Computed values

Calculations on In5PSb4 [R3m] (-1.5% biaxial strain in the (0001) plane) with MACE-MPA-0 (machine-learned potential) (remark: without LO-TO splitting) yield a highest phonon wavenumber at q = 0 (without LO–TO splitting) of 281 cm^-1.
Calculations on CdZn5Se6 [P3m1] with DFT-PBEsol (remark: without LO-TO splitting) yield a highest phonon wavenumber at q = 0 (without LO–TO splitting) of 240 cm^-1.
With HSE06+D3(BJ), we obtain for triclinic Sc₂Si₄O₁₁ [P1̄] (same cell size and shape as Al₂Si₄O₁₁) (remark: without LO-TO splitting) a highest phonon wavenumber at q = 0 (without LO–TO splitting) of 1136 cm^-1.
With DFT-r2SCAN, we obtain for monoclinic Nb₂S₅ [C2/c] (remark: without LO-TO splitting) a highest phonon wavenumber at q = 0 (without LO–TO splitting) of 432 cm^-1.
In experiments on unstrained CdTe (F-43m), the highest zone-centre phonon is 141 cm⁻¹ (Raman scattering). Calculations on hexagonal cadmium telluride (+1% [0001] uniaxial strain, lateral dimensions fixed) with sX-LDA (remark: without LO-TO splitting) yield a highest phonon wavenumber at q = 0 (without LO–TO splitting) of 145 cm^-1.
With MACE-MPA-0 (machine-learned potential), we obtain for trigonal KNaAsH [P3m1] (remark: without LO-TO splitting) a highest phonon wavenumber at q = 0 (without LO–TO splitting) of 1806 cm^-1.
Calculations on C11b Cr₂Al [I4/mmm] (under uniaxial strain of +1% in the [100] direction) with DFT-HSE06 (remark: without LO-TO splitting) yield a highest phonon wavenumber at q = 0 (without LO–TO splitting) of 436 cm^-1.
With DFT-r2SCAN, we obtain for rhombohedral scandium(III) sulfide [R3̄c] (+1.6% isotropic strain within the (112̄0) plane) (remark: without LO-TO splitting) a highest phonon wavenumber at q = 0 (without LO–TO splitting) of 342 cm^-1.
Calculations on rhombohedral Mg₃CdSTe₃ [R3m] with DFT-r2SCAN (remark: without LO-TO splitting) yield a highest phonon wavenumber at q = 0 (without LO–TO splitting) of 296 cm^-1.
With DFT-HSE06, we obtain for Heusler HfCu2Al [Fm-3m] (remark: without LO-TO splitting) a highest phonon wavenumber at q = 0 (without LO–TO splitting) of 257 cm^-1.
With PET-OMat-S (machine-learned potential), we obtain for HgZn3S2Te2 [R3m] (remark: without LO-TO splitting) a highest phonon wavenumber at q = 0 (without LO–TO splitting) of 306 cm^-1.
With DFT-PBEsol, we obtain for monoclinic PtCuAl₂ [Cm] (remark: without LO-TO splitting) a highest phonon wavenumber at q = 0 (without LO–TO splitting) of 368 cm^-1.
With DFT-PBEsol, we obtain for monoclinic K₂Cd₂OSe₂ [C2/m] (+1.5% isotropic strain within the (010) plane) (remark: without LO-TO splitting) a highest phonon wavenumber at q = 0 (without LO–TO splitting) of 550 cm^-1.
With SevenNet-0 (machine-learned potential), we obtain for monoclinic Cu₂In₂SO₃ [Cm] (remark: without LO-TO splitting) a highest phonon wavenumber at q = 0 (without LO–TO splitting) of 556 cm^-1.
With DFT-r2SCAN, we obtain for tetragonal BeZn₂HgTe₄ [P4̄2m] (remark: without LO-TO splitting) a highest phonon wavenumber at q = 0 (without LO–TO splitting) of 403 cm^-1.
With r2SCAN+D3(BJ), we obtain for AlSe [R-3m] (remark: without LO-TO splitting) a highest phonon wavenumber at q = 0 (without LO–TO splitting) of 467 cm^-1.
Calculations on tetragonal Hf₂Pd₃Ag [P4mm] (under uniaxial strain of -0.5% in the [001] direction) with DFT-HSE06 (remark: without LO-TO splitting) yield a highest phonon wavenumber at q = 0 (without LO–TO splitting) of 189 cm^-1.
With DFT-PBEsol, we obtain for monoclinic Ga₂Al₂NSb₃ [Cm] (remark: without LO-TO splitting) a highest phonon wavenumber at q = 0 (without LO–TO splitting) of 521 cm^-1.
Calculations on trigonal MgCd₂S₃ [P3̄m1] (+1.5% isotropic strain within the (0001) plane) with DFT-PBEsol (remark: without LO-TO splitting) yield a highest phonon wavenumber at q = 0 (without LO–TO splitting) of 305 cm^-1.
Calculations on rhombohedral Zr₂Rh₃Si [R3̄m] with PET-OMat-S (machine-learned potential) (remark: without LO-TO splitting) yield a highest phonon wavenumber at q = 0 (without LO–TO splitting) of 382 cm^-1.
Calculations on rhombohedral Cd₃HgTe₄ [R3m] with DFT-HSE06 (remark: without LO-TO splitting) yield a highest phonon wavenumber at q = 0 (without LO–TO splitting) of 155 cm^-1.
Calculations on rhombohedral Sn₅SeTe₄ [R3̄m] with DFT-PBEsol (remark: without LO-TO splitting) yield a highest phonon wavenumber at q = 0 (without LO–TO splitting) of 140 cm^-1.
Calculations on MgHg4Se4Te [I-4m2] (+1.2% biaxial strain in the (001) plane) with PET-OMat-S (machine-learned potential) (remark: without LO-TO splitting) yield a highest phonon wavenumber at q = 0 (without LO–TO splitting) of 256 cm^-1.
With DFT-r2SCAN, we obtain for CsCuSe [Cmcm] (+2.4% uniaxial strain along [100], other dimensions held) (remark: without LO-TO splitting) a highest phonon wavenumber at q = 0 (without LO–TO splitting) of 330 cm^-1.